According to r2SCAN+D3(BJ), the (100) surface of Ga3As2Sb in I-4m2 (4.1 Å film) (remark: doubtful: it includes the strain energy of another functional's geometry) has a surface energy of 0.63 J/m². According to PBE, a (101)-oriented surface of EuCo2Si2 in I4/mmm (film 3.6 angstroms in thickness) has a surface energy of 1.80 J/m². At the PBE level, a (001)-oriented surface of NiS2 in Pnma (film 5.5 angstroms in thickness) shows a density of states within about 0.2 eV of the Fermi level of 0.644 states/eV per atom. As measured, bulk CaF2 (Fm-3m) has a smallest direct gap of 12.1 eV (far-UV reflectance). At the HSE06@PBE level, a (010)-oriented surface of CaF2 in Pmc2_1 (film 8.3 angstroms in thickness) shows a theoretical smallest direct gap of 7.970 eV. According to HSE06, CdHgTe2 in P-4m2 (remark: doubtful: it includes the strain energy of another functional's geometry) has an energy of mixing from CdTe and HgTe in the F-43m structure of 4.492 meV/atom. According to PET-OMat-S (machine-learned potential), FeCoPdNi in Pmmm has a shear modulus (Hill average) of 83.13 GPa, a Young's modulus (Hill average) of 216.0 GPa and a Poisson's ratio (Hill average) of 0.299. At the PBEsol level, a (100)-oriented surface of Hf3ZrTi2N6 in C2/m (film 14.1 angstroms in thickness) shows a surface energy of 3.01 J/m². At the PBE level, Ga substituting for Ge (6-fold site) in CoNi3Ge2Si2 in Pm (25% Ga) shows a density of states within about 0.4 eV of the Fermi level of 0.314 states/eV per atom.